Computed values

formula  space group  system  method  remark  result  measured
CoPd  P-6m2  on the lattice of CoCu  GGA-PBE  -  density of states within about 0.2 eV of the Fermi level 0.877 states/eV per atom; mean Fermi velocity 3.965 10⁵ m/s; spin polarisation near the Fermi level -64.87 %; largest spin moment on one atom 1.889 μB; Drude plasma energy (mean over directions) 7.034 eV; Drude plasma energy (in the basal plane) 7.270 eV  unstrained CoPd (alloy, Fm-3m): ordered moment 2 μB (for Co, neutron diffuse scattering)
GaAlNSb  P3m1  -  AM05  -  density of states within about 0.2 eV of the Fermi level 0.271 states/eV per atom  -
CaF2-type AuIn2  -  -  GGA-PBE  -  density of states within about 0.2 eV of the Fermi level 0.351 states/eV per atom; mean Fermi velocity 11.51 10⁵ m/s; shear modulus (Hill average) 17.92 GPa; Young's modulus (Hill average) 48.27 GPa; elastic constant C11 74.13 GPa; elastic constant C12 41.77 GPa  -
TiIr2Al  P4/mmm  -  RPBE  -  density of states within about 0.2 eV of the Fermi level 0.397 states/eV per atom; mean Fermi velocity 4.969 10⁵ m/s  -
FePt2Ni3  P4/mmm  -2% biaxial strain in the (001) plane  GGA-PBEsol  -  density of states within about 0.2 eV of the Fermi level 1.240 states/eV per atom; spin polarisation near the Fermi level -50.30 %; largest spin moment on one atom 2.707 μB; energy relative to the unstrained cell 9.828 meV/atom; mean in-plane stress, positive in tension -6.789 GPa  -
BaGe (barium monogermanide)  Cmcm  on the lattice of BaPb  LDA+SOC  -  density of states within about 0.2 eV of the Fermi level 0.354 states/eV per atom; mean Fermi velocity 4.146 10⁵ m/s  -
HfTiN2  P4/mmm  at 7.5 GPa  GGA-PBEsol  -  density of states within about 0.2 eV of the Fermi level 0.378 states/eV per atom; mean Fermi velocity 7.894 10⁵ m/s  -
NbO2 (niobium dioxide)  I41/amd  -1.5% biaxial strain in the (001) plane  GGA-PBEsol  -  density of states within about 0.2 eV of the Fermi level 0.221 states/eV per atom; energy relative to the unstrained cell 13.24 meV/atom; mean in-plane stress, positive in tension -12.20 GPa  -
CuAl4  I4/mmm  -  GGA-PBE  -  density of states within about 0.2 eV of the Fermi level 0.338 states/eV per atom  -
AlInMnNi  P4/mmm  +3% biaxial strain in the (001) plane  WC  -  density of states within about 0.2 eV of the Fermi level 0.581 states/eV per atom; spin polarisation near the Fermi level -3.64 %; largest spin moment on one atom 2.927 μB  -
SnGe7  Cm  +2% biaxial strain in the (001) plane  GFN1-xTB (tight binding)  -  density of states within about 0.2 eV of the Fermi level 0.034 states/eV per atom; energy relative to the unstrained cell 6.812 meV/atom; mean in-plane stress, positive in tension 2.078 GPa  -
C54 TiGe2  Fddd  -0.75% biaxial strain in the (001) plane  revTPSS  -  density of states within about 0.2 eV of the Fermi level 0.362 states/eV per atom  -
CoAgBr2  R3m  -  GGA-PBE  -  density of states within about 0.2 eV of the Fermi level 0.646 states/eV per atom; mean Fermi velocity 1.555 10⁵ m/s; spin polarisation near the Fermi level -96.82 %; largest spin moment on one atom 1.864 μB  -
TaSnTe4  P3m1  -  LAK  -  density of states within about 0.2 eV of the Fermi level 0.626 states/eV per atom  -
CoBr2 (cobalt dibromide)  -  two-dimensional structure  GGA-PBEsol  not the ground state  density of states within about 0.2 eV of the Fermi level 1.784 states/eV per atom; spin polarisation near the Fermi level -66.29 %; largest spin moment on one atom 2.279 μB  -
ScBN2  P-6m2  -  LDA  doubtful  density of states within about 0.2 eV of the Fermi level 0.207 states/eV per atom  -